When NbWSi4 in C2/m (under uniaxial strain of -1.5% in the [010] direction) is calculated with PET-OMAD-S (machine-learned potential), the energy relative to the unstrained cell is 2.438 meV/atom and the uniaxial stress, positive in tension is -3.797 GPa.
When CdZnTe2 in R3m (+2% biaxial strain in the (0001) plane) is calculated with PBE, the calculated band gap is 0.6 eV.
We ran PBE on HfZrTiSiO8 in P2 (+2% biaxial strain in the (100) plane, other dimensions held) (remark: doubtful) and found that its electron effective mass is 1.20 electron masses.
We ran optB88-vdW on ordered Ge0.875Si0.125C in P3m1 and found that its calculated band gap is 0.0 eV.
When Sn3S5Se in P3m1 is calculated with LDA, the hole mass (harmonic mean over directions) is 0.537 m_e.
When Li2MnF6 in P-3m1 (+2% biaxial strain in the (0001) plane) is calculated with PBEsol, the lattice constant a is 8.666 Å, the lattice constant c is 4.330 Å, the density is 3.233 g/cm³, the mean distance to the nearest neighbour is 1.863 Å, the shortest distance from Li to its first shell of neighbours is 2.005 Å and the longest distance from Li to its first shell of neighbours is 2.118 Å. As measured, unstrained Li2MnF6 (P-3m1) has a = 8.42, c = 4.59 Å (diffraction).
When TiNbO4 in I-4m2 is calculated with SCAN, the density of states within about 0.2 eV of the Fermi level is 0.448 states/eV per atom, the spin polarisation near the Fermi level is 72.61 % and the largest spin moment on one atom is 0.463 μB.
We ran PBE+SOC on a 2D sheet of HfSnS2Se2 (remark: doubtful) and found that its work function is 5.8 eV.
When MgCd2HgSe4 in Pmm2 (under uniaxial strain of +3% in the [010] direction) is calculated with HSE06@PBE, the calculated band gap is 1.2 eV.
When wurtzite Si0.5Ge0.5 is calculated with B3LYP, the calculated band gap is 1.6 eV. As measured, Si0.5Ge0.5 (alloy, amorphous) has an optical gap of 1.43 eV (film, hydrogenated a-Si,Ge:H, about 50 at.% Ge, magnetron sputtered, Tauc plot).
When BaTiS3 in R3m is calculated with PBEsol, the elastic Debye temperature is 338.7 K.
When NaSnSb in P4/nmm is calculated with PBE, the formation energy is -0.1 eV per atom.
We ran PBE on CsSnI2Br in P4/mmm ((001) in-plane biaxial strain of +0.8%) and found that its mean in-plane stress, positive in tension is 0.312 GPa.
When KWN2F in P4/mmm (on the lattice of RbWN2F) is calculated with r²SCAN, the mean distance to the nearest neighbour is 2.186 Å and the mean distance from the K site to its 12 nearest neighbours is 2.902 Å.
When Sn2CSiO8 in C2 (+3% biaxial strain in the (100) plane) is calculated with HSE06@PBE, the calculated smallest direct gap is 4.223 eV.
We ran HSE06@PBE on PtHgO2 in P21/c (+2% uniaxial strain along [010]) and found that its calculated band gap is 1.3 eV.
We ran MACE-MPA-0+D3(BJ) (machine-learned potential) on Y2ZrO5 in C2/c and found that its volume is 15 Å³ per atom.
When ordered In0.5Ga0.5Te in I222 ((001) in-plane biaxial strain of -3%) is calculated with PBE, the lattice constant a is 6.796 Å, the lattice constant b is 8.146 Å, the density is 6.025 g/cm³, the mean distance to the nearest neighbour is 2.876 Å, the shortest distance from Te to its first shell of neighbours is 2.679 Å and the longest distance from Te to its first shell of neighbours is 2.835 Å.
We ran PBEsol on Sn2Cu5Te7 in C2 (under uniaxial strain of -1% in the [001] direction) and found that its longest distance from Cu to its first shell of neighbours is 2.540 Å and its mean transverse strain is 0.380 %.
We ran PBE on Sc2GaN3 in P-3m1 (under uniaxial strain of -1.6% in the [11-20] direction) and found that its calculated band gap is 0.8 eV.
When CoNi2B3 in C2/m is calculated with LDA, the density of states within about 0.4 eV of the Fermi level is 0.387 states/eV per atom.
When W2Ta3 in Fmmm (under uniaxial strain of -3% in the [100] direction) is calculated with LDA, the density of states within about 0.2 eV of the Fermi level is 0.818 states/eV per atom.
We ran PBEsol on AgCuCl2 in R3m (under an applied pressure of 3 GPa) (remark: without LO-TO splitting) and found that its highest zone-center phonon is 307 cm⁻¹.
We ran PBEsol on LaCuOS in P4/nmm ((001) in-plane biaxial strain of +1%) and found that its lowest optical phonon at the zone centre (negative if imaginary) is 68.61 cm⁻¹, its mean electronic relative permittivity is 7.657 and its long-wavelength refractive index (mean over directions) is 2.767.
When IrNi2Si6 in P-3m1 is calculated with SevenNet-0 (machine-learned potential), the lowest optical phonon at the zone centre (negative if imaginary) is 24.09 cm⁻¹.
We ran LDA on In2TeSe in P-6m2 (+4.5% biaxial strain in the (0001) plane) and found that its volume is 33 Å³ per atom.
When HfNbCN in R3m (under uniaxial strain of -1% in the [0001] direction) is calculated with PET-MAD-S 1.6 (machine-learned potential), the volume is 12 Å³ per atom.
We ran PBEsol on TeO3 in R-3c (remark: doubtful) and found that its static dielectric constant is 14.
We ran PBE+D3 on InGaSeTe in P-6m2 (under uniaxial strain of +3.6% in the [11-20] direction) and found that its energy relative to the unstrained cell is 7.113 meV/atom and its uniaxial stress, positive in tension is 1.688 GPa.
We ran PBE0@PBE on Li2HCl in R-3m (under uniaxial strain of +3% in the [1-100] direction) and found that its calculated band gap is 5.5 eV.
We ran PBE on NbN in I4_1md and found that its lattice constant a is 2.910 Å, its lattice constant c is 10.33 Å, its density is 8.116 g/cm³, its mean distance to the nearest neighbour is 2.224 Å, its shortest distance from N to its first shell of neighbours is 2.224 Å and its longest distance from N to its first shell of neighbours is 2.267 Å. Experiment gives NbN (cubic, Fm-3m) a density of 8.47 g/cm³ (298 K).
We ran AM05 on Ru2NF2Cl in Pmmm (remark: doubtful: it includes the strain energy of another functional's geometry) and found that its formation energy is -0.5 eV per atom.